Simulation summary

Q: What does MS1 give for an AuPd(100) slab (#51) (4.7 Å thick film)?
A: The vacuum work function is 5.3 eV.

Q: What does HSE06+D3 give for CuC4N2H4Cl2 (#12)?
A: The a-axis lattice constant is 11.97 angstrom, the b-axis length is 6.832 angstrom, the unit-cell edge length c is 3.743 angstrom, the mass per unit volume is 2.345 g/cm^3, the mean nearest-neighbor separation is 1.377 angstrom and the β (conventional cell) is 96.95 deg.
When it is measured, a = 11.971, b = 6.849, c = 3.701 Å (single crystal, single-crystal X-ray diffraction, on the paper's own axes).

Task: estimate the DFT (r2SCAN) result for PtYAs (#194).
Answer: electronic DOS in a window of about ±0.4 eV centered on the Fermi energy 0.242 states/eV per atom

Task: estimate the B3LYP result for Ga2Al3BSb6 (Cm).
Answer: calculated band gap 1.0 eV